- Mg3Pb5S8 (Amm2), Ga substituting for Mg (site 1 of 2), 1 in 6: DFT-LDA (remark: doubtful: it includes the strain energy of another functional's geometry) substitution energy E_sub 2.46 eV
- potassium telluride (K2Te3) (Pnma), sulfur atom occupying a tellurium lattice site (6-fold site), on 1 of 24 sublattice sites: PET-OMat-S (machine-learned potential) substitution energy E_sub 0.27 eV
- calcium silver zinc phosphide (Ca3Ag2Zn2P4) (P-3m1), lanthanum atom occupying a calcium lattice site (next to 3 Ag, 6 P and 3 Zn), on 1 of 9 sublattice sites: vdW-DF-cx DOS within ~0.4 eV of E_F 0.213 states/eV per atom
- HgSb2SeSCl2 (Cm): r2SCAN meta-GGA m_e* 0.23 m₀
- Mg2GeO4(010) (Pbam), 4.5 Å thick layer: DFT (PBEsol) IP 5.78 eV
- intermetallic YbPdZn(001) (Pnma), 15.6 Å thick layer: r2SCAN meta-GGA E_vac − E_F 2.85 eV
- intermetallic RuCo5Al6 (C2/m), iridium atom occupying a cobalt lattice site (site 1 of 3), on 1 of 15 sublattice sites: r2SCAN+rVV10 substitution energy E_sub -0.95 eV
- Mo4Rh5Zn (P4/mmm), (110) surface, 5.8 Å film: HSEsol (remark: doubtful: it includes the strain energy of another functional's geometry) surface energy 3.25 J/m²
- yttrium gold silicide (YAu2Si2) (I4/mmm), germanium atom occupying a silicon lattice site, on 1 of 10 sublattice sites: r2SCAN meta-GGA DOS within ~0.4 eV of E_F 0.234 states/eV per atom
- intermetallic Fe4Pt5 (I4/mmm), neutral platinum-site vacancy (next to 6 Fe and 6 Pt), 27-atom host supercell: PBEsol+DMFT long-time d-shell moment in the paramagnet (maximum over sites) 2.822 μ_B, maximum equal-time d-shell moment 2.984 μ_B
- intermetallic MgZr2Ir3(110) (P4/mmm), 9.3 Å thick layer: HSE06 hybrid DFT computed E_g 0.00 eV
- intermetallic CuNiAl4Ru4 (P4/m): DFT-LDA computed E_g 0.00 eV
- hafnium zirconium nitride (HfZr2N) (R-3m), fluorine atom occupying a nitrogen lattice site, on 1 of 7 sublattice sites: N12 DOS within ~0.4 eV of E_F 0.950 states/eV per atom
- intermetallic CaY3(11-20) (P-6m2), 5.4 Å thick layer: HSE06 hybrid DFT computed E_g 0.00 eV
- intermetallic ScFeIrRh (F-43m): DFT (PBEsol) DOS within ~0.4 eV of E_F 0.850 states/eV per atom, spin polarization near the Fermi level -57.62 %, largest local magnetic moment (spin contribution) 3.192 μ_B
- TlHfSe2Cl (P21/m): N12 (remark: doubtful) ⟨ε_∞⟩ 7.439, static refractive index n(0) averaged over directions 2.728
- intermetallic Ba2In7Al (P-4m2): SOGGA11 DOS within ~0.4 eV of E_F 0.291 states/eV per atom
- HfZrTi2Fe4Ir4Ga4 (I-42m): HSE06 hybrid DFT computed E_g 1.28 eV
- strontium zirconium iron oxide (Sr3ZrFe2O9) (P-3m1): r2SCAN+rVV10 DOS within ~0.4 eV of E_F 0.085 states/eV per atom, spin polarization near the Fermi level 63.92 %, largest local magnetic moment (spin contribution) 3.350 μ_B
- Sb2Se2Te (R3m), Re substituting for Sb (next to 6 Se), 7.14% Re: BEEF-vdW computed highest occupied to lowest unoccupied eigenvalue gap 0.000 eV
- NbMoW2 (Imm2): r2SCAN meta-GGA mean bond length at the W site for 8-fold coordination 2.763 Å
- GeSe (Imm2): r2SCAN meta-GGA cell volume per atom 26.3 A^3/atom; vs experimental value: GeSe (Pnma): volume = 22.57 Å³/atom (diffraction)
- intermetallic Ag3In4Sn (P3m1), neutral nitrogen at an interstitial site, 32-atom host supercell: DFT (PBEsol) (remark: doubtful) DOS within ~0.4 eV of E_F 0.368 states/eV per atom
- 1T-SiTe2 (P-3m1): DFT-LDA (remark: doubtful) DOS within ~0.4 eV of E_F 0.398 states/eV per atom
- niobium palladium silicide (NbPdSi) (Pnma), cobalt atom occupying a palladium lattice site, on 1 of 8 sublattice sites: r2SCAN+rVV10 substitution energy E_sub 0.29 eV
- Au2PdSn (I-4m2): DFT-LDA (remark: doubtful: it includes the strain energy of another functional's geometry) formation energy -0.21 eV/atom
- K2AgAuSeS (Cm): DFT (PBEsol) cell volume per atom 25.5 A^3/atom
- Si13C (Imm2), neutral silicon-site vacancy (site 3 of 7), carbon-rich, 28 atoms/cell: rMS-RPBEl (remark: doubtful: it includes the strain energy of another functional's geometry) E_f 4.04 eV
- Sc3Al3N2O6 (C2/m), neutral N vacancy, 28-atom cell, from the pure elements: MS2 (remark: doubtful: it includes the strain energy of another functional's geometry) E_f 4.26 eV
- intermetallic La2Pt3NiIn2(11-20) (P3m1), 11.4 Å thick layer: HISS E_vac − E_F 3.42 eV
- cobalt iron germanide (Co2FeGe) (Pm-3m): DFT-LDA net magnetization 1.28 μ_B/atom; vs experimental value: Co2FeGe (Fm-3m): saturation moment per atom = 1.498 μB (polycrystal, saturation magnetization)
- CsTiSeS2 (P-1), (100) surface, 16.1 Å film: HSEsol+SOC electron affinity χ 3.73 eV